| compound | space group | system | functional | remark | result | measured |
|---|---|---|---|---|---|---|
| Ir2Si3 | P-3m1 | - | revTPSS | - | density of states within about 0.2 eV of the Fermi level 0.222 states/eV per atom | - |
| Pb | Fm-3m | - | DFT-LDA | - | density of states within about 0.2 eV of the Fermi level 0.480 states/eV per atom; mean Fermi velocity 14.68 10⁵ m/s; shear modulus (Hill average) 13.44 GPa; Young's modulus (Hill average) 37.19 GPa; elastic constant C11 62.25 GPa; elastic constant C12 48.76 GPa | shear modulus 5.59 GPa (293 K, typical value), Young's modulus 16 GPa, C11 49.66 GPa (fcc, single crystal, 296 K, adiabatic), C12 39.2 GPa (fcc) |
| cubic VSi<sub>2</sub> | No. 225 | - | GGA-PBEsol | - | density of states within about 0.2 eV of the Fermi level 1.106 states/eV per atom; mean Fermi velocity 3.382 10⁵ m/s; Drude plasma energy (mean over directions) 5.553 eV; resistivity times mean free path, ρλ (mean over directions) 7.437 10⁻¹⁶ Ω m²; energy relative to the P6422 structure 780.3 meV/atom | VSi2 (P6222): plasma energy 2.7 eV (optical) |
| RuCuAl4 | P3m1 | - | DFT-LDA | - | density of states within about 0.2 eV of the Fermi level 0.548 states/eV per atom | - |
| hexagonal VPdGe | No. 189 | - | GGA-PBEsol | not the ground state | density of states within about 0.2 eV of the Fermi level 0.909 states/eV per atom; spin polarisation near the Fermi level 28.85 %; largest spin moment on one atom 1.038 μB | - |
| tetragonal NbAu<sub>3</sub> | No. 123 | - | GGA-PBEsol | - | density of states within about 0.2 eV of the Fermi level 0.555 states/eV per atom; mean Fermi velocity 6.176 10⁵ m/s; shear modulus (Hill average) 48.24 GPa; Young's modulus (Hill average) 133.1 GPa; elastic constant C11 235.9 GPa; elastic constant C12 146.1 GPa | - |
| cubic MnCoTe | No. 216 | ε_[111] = +3%, uniaxial | TPSS | - | density of states within about 0.2 eV of the Fermi level 0.447 states/eV per atom; mean Fermi velocity 4.351 10⁵ m/s; spin polarisation near the Fermi level 99.56 %; largest spin moment on one atom 3.608 μB | - |
| trigonal Ta<sub>3</sub>Nb<sub>2</sub>CN<sub>4</sub> | No. 156 | - | SCAN | - | density of states within about 0.2 eV of the Fermi level 0.287 states/eV per atom | - |
| rhombohedral MgTaI<sub>4</sub> | No. 166 | - | r2SCAN+D3(BJ) | doubtful: a missing or small moment may come from starting with too little spin, or none | density of states within about 0.2 eV of the Fermi level 0.368 states/eV per atom | - |
| trigonal BaLaPd<sub>2</sub>P<sub>2</sub> | No. 164 | at 1.5 gigapascals | HSEsol+SOC | - | density of states within about 0.2 eV of the Fermi level 0.206 states/eV per atom | - |
| A15 Nb<sub>3</sub>Ge | - | ε_[110] = -1.5%, uniaxial | HSE | - | density of states within about 0.2 eV of the Fermi level 0.874 states/eV per atom; uniaxial stress, positive in tension -2.095 GPa | - |
| Bi3Sb2S | P-3m1 | - | r²SCAN | - | density of states within about 0.2 eV of the Fermi level 0.582 states/eV per atom | - |
| cubic TiAgCu<sub>4</sub> | No. 216 | - | WC | - | density of states within about 0.2 eV of the Fermi level 0.686 states/eV per atom | - |
| HfNbSi2C4 | P3m1 | - | HSE | - | density of states within about 0.2 eV of the Fermi level 0.331 states/eV per atom | - |
| hexagonal Hf<sub>4</sub>InSnN<sub>2</sub> | No. 187 | - | GGA-PBEsol | - | density of states within about 0.2 eV of the Fermi level 0.372 states/eV per atom; shear modulus (Hill average) 93.66 GPa; Young's modulus (Hill average) 235.1 GPa; elastic constant C11 277.4 GPa; elastic constant C12 84.70 GPa; elastic constant C13 112.0 GPa | - |
| tetragonal AgInSn<sub>2</sub> | No. 123 | - | r2SCAN+rVV10+SOC | - | density of states within about 0.2 eV of the Fermi level 0.394 states/eV per atom; mean Fermi velocity 9.644 10⁵ m/s | - |
| monoclinic AgIn | No. 11 | - | MS-PBEl | - | density of states within about 0.2 eV of the Fermi level 0.289 states/eV per atom; mean Fermi velocity 10.86 10⁵ m/s | - |
| tetragonal TiRhNi<sub>2</sub> | No. 139 | - | GGA-PBEsol | - | density of states within about 0.2 eV of the Fermi level 1.121 states/eV per atom; mean Fermi velocity 1.885 10⁵ m/s; spin polarisation near the Fermi level -31.23 %; shear modulus (Hill average) 98.14 GPa; Young's modulus (Hill average) 256.8 GPa; elastic constant C11 306.8 GPa | - |
| orthorhombic ZrAuAg<sub>2</sub> | No. 25 | - | HSE | - | density of states within about 0.2 eV of the Fermi level 0.515 states/eV per atom; mean Fermi velocity 5.262 10⁵ m/s | - |
| monoclinic Sb<sub>3</sub>AlNAs<sub>3</sub> | No. 8 | in the In<sub>3</sub>AlNAs<sub>3</sub> lattice | HSE | - | density of states within about 0.2 eV of the Fermi level 0.263 states/eV per atom | - |
| Pd | - | -1.6% biaxial strain parallel to (110) | HSE | - | density of states within about 0.2 eV of the Fermi level 1.480 states/eV per atom; mean Fermi velocity 3.878 10⁵ m/s; energy relative to the unstrained cell 4.715 meV/atom; mean in-plane stress, positive in tension -3.295 GPa | - |
| orthorhombic ordered MgGe<sub>0.5</sub>Si<sub>0.5</sub> | No. 38 | - | r2SCAN-L | - | density of states within about 0.2 eV of the Fermi level 0.331 states/eV per atom | - |
| Y3As2Bi | P-3m1 | -0.8% biaxial strain in the (0001) plane | OFR2 | - | density of states within about 0.2 eV of the Fermi level 0.197 states/eV per atom; energy relative to the unstrained cell 1.608 meV/atom; mean in-plane stress, positive in tension -0.985 GPa | - |
| ScTa5 | Cmmm | - | vdW-DF-cx | - | density of states within about 0.2 eV of the Fermi level 1.495 states/eV per atom | - |
| Heusler ScCo<sub>2</sub>Sn | - | - | HSE03 | - | density of states within about 0.2 eV of the Fermi level 0.558 states/eV per atom; spin polarisation near the Fermi level -58.44 %; largest spin moment on one atom 1.787 μB | ordered moment 0.55 μB (for Co, magnetization at 5 K) |
| LuAu4 | I4/mmm | - | mBEEF | - | density of states within about 0.2 eV of the Fermi level 0.395 states/eV per atom | - |
| hexagonal WH | No. 194 | -4.5% biaxial strain parallel to (0001) | HSE | - | density of states within about 0.2 eV of the Fermi level 0.329 states/eV per atom; mean Fermi velocity 5.043 10⁵ m/s; energy relative to the unstrained cell 77.46 meV/atom; mean in-plane stress, positive in tension -33.70 GPa | - |
| orthorhombic Y<sub>2</sub>IrSi | No. 38 | ε_[001] = +2%, uniaxial | GGA-PBEsol | - | density of states within about 0.2 eV of the Fermi level 0.692 states/eV per atom; mean Fermi velocity 2.988 10⁵ m/s; energy relative to the unstrained cell 1.911 meV/atom; uniaxial stress, positive in tension 1.478 GPa | - |
| tetragonal Ti<sub>4</sub>N<sub>5</sub> | No. 87 | - | LDA (VWN) | - | density of states within about 0.2 eV of the Fermi level 0.232 states/eV per atom | - |
| trigonal Ta<sub>2</sub>MoSe<sub>4</sub>Te<sub>2</sub> | No. 156 | ε_[11-20] = -1.2%, uniaxial | HISS | - | density of states within about 0.2 eV of the Fermi level 0.533 states/eV per atom | - |
| monoclinic ordered NbAs<sub>0.25</sub>P<sub>0.75</sub> | No. 5 | - | optB88-vdW | - | density of states within about 0.2 eV of the Fermi level 0.131 states/eV per atom | - |
| orthorhombic AgPt<sub>3</sub> | No. 47 | - | r2SCAN+rVV10 | - | density of states within about 0.2 eV of the Fermi level 1.167 states/eV per atom; mean Fermi velocity 3.317 10⁵ m/s | - |